InCu₂ScO₄ (P3̄m1, no. 164), uniaxial [11̄00] strain of +2%
functional: PBEsol
CBM effective mass: 0.48 mₑ

GaAlSc₄N₆ (C2/m, no. 12), +2.4% biaxial strain parallel to (001), zero out-of-plane strain
functional: PBEsol
CBM effective mass: 0.36 mₑ

Si₅C₃Ge₂ (Imm2, no. 44), under an applied pressure of 3 GPa
functional: PBE
near-Fermi-level density of states (DOS, window half-width ≈ 0.2 eV): 0.175 states/eV per atom

Al₂Ga₃ScN₆ (P3m1, no. 156), under an applied pressure of 2 GPa
functional: PET-OMat-S (machine-learned potential)
cell volume per atom: 11.7 A^3/atom

CuNiIr (P3m1, no. 156)
functional: vdW-DF2
cell volume per atom: 13.8 A^3/atom

NbNO (I41md), +1% uniaxial strain along [110]
functional: PBE
average transverse strain: -0.423 %

AlCoRuNb (P4mm, no. 99)
functional: SevenNet-0 (machine-learned potential)
remark: doubtful: it relaxed to a cell whose proportions differ from the given one's by over 8%
formation energy: -0.50 eV/atom

Al₃BiO₆ (R3, no. 146)
functional: LDA
reciprocal of the direction-averaged inverse hole effective mass: 1.643 mₑ

Pb₂CdBa (Amm2, no. 38)
functional: PBEsol
lowest Γ-point phonon frequency excluding acoustic modes (imaginary reported as negative): 33.44 cm-1

PbF₂ (P4₂/mnm, no. 136), under an applied pressure of 2.5 GPa
functional: PBEsol
lattice constant a: 5.472 angstrom
c: 3.885 angstrom
crystallographic density Dx: 7.002 g cm⁻³
mean distance to the closest neighbouring atom: 2.392 angstrom
average nearest-neighbor distance at the 6-coordinate Pb site: 2.424 angstrom
experimental value: PbF2 (phase not stated) at ambient pressure: density = 8.24 g/cm³ (293 K, one of two values)

VTi₂HfSi₄ (Pmmm, no. 47)
functional: PET-OMAD-S (machine-learned potential)
remark: without LO-TO splitting
maximum zone-center phonon frequency (no LO-TO splitting): 391 cm-1

ScGe₂SbTe₅ (P3m1, no. 156), -1.5% (0001) biaxial strain
functional: r2SCAN
CBM effective mass: 0.17 mₑ

ZnHgSSe (P3m1, no. 156), +1.6% biaxial strain parallel to (0001), zero out-of-plane strain
functional: Stillinger-Weber (force field)
remark: without LO-TO splitting
maximum zone-center phonon frequency (no LO-TO splitting): 408 cm-1

In₂Ni₃PBr (R3m, no. 160)
functional: PBEsol
bulk modulus: 86 GPa

Zr₃GeO₈ (C2/m, no. 12)
functional: rigid-ion Morse (force field)
G_VRH: 123.2 GPa
polycrystalline Young's modulus (Hill): 319.6 GPa
VRH Poisson's ratio: 0.297
polycrystalline longitudinal sound velocity: 8.797 km s⁻¹
transverse sound velocity vt of the polycrystalline aggregate: 4.727 km s⁻¹
θD from the mean sound velocity: 688.2 K

Ba2SrWO6 (R-3)
functional: HSE06@PBE
calculated E_gap: 4.80 eV

In₃Co (P4₂/mnm, no. 136)
functional: PBE
remark: doubtful: it includes the strain energy of another functional's geometry
formation energy: 0.01 eV/atom

AlScN₂ (C2/m, no. 12), +0.8% (010) biaxial strain
functional: PBE
cell volume per atom: 10.3 A^3/atom

anatase HfO₂ (I4₁/amd, no. 141)
functional: r2SCAN
G_VRH: 49.20 GPa
polycrystalline Young's modulus (Hill): 136.2 GPa
total-energy difference E − E_Pca21: 13.05 meV per atom
VRH Poisson's ratio: 0.384
polycrystalline longitudinal sound velocity: 5.601 km s⁻¹
experimental value: HfO2 (P21/c): shear modulus = 109.2 GPa (powder, sonic resonance at room temperature), Young's modulus = 283.6 GPa (powder, sonic resonance at room temperature); HfO2 (phase not stated): Poisson's ratio = 0.2

NaBaZrNbO6 (F-43m)
functional: optB88-vdW
cell volume per atom: 13.9 A^3/atom

Zr₂AlLiO₆ (P4/mmm, no. 123)
functional: PBE
lattice constant a: 4.056 angstrom
c: 8.185 angstrom
crystallographic density Dx: 3.852 g cm⁻³
mean distance to the closest neighbouring atom: 2.178 angstrom

LuLaO₃ (P3m1, no. 156)
functional: r2SCAN
cell volume per atom: 14.6 A^3/atom

HfSiO4 (Fmmm), -1.2% biaxial strain in the (100) plane
functional: MACE-MPA-0 (machine-learned potential)
cell volume per atom: 23.7 A^3/atom
experimental value: unstrained HfSiO4 (I41/amd): volume = 10.73 Å³/atom (diffraction)

MoHfN₂ (P6̄m2, no. 187)
functional: PBEsol
cell volume per atom: 10.7 A^3/atom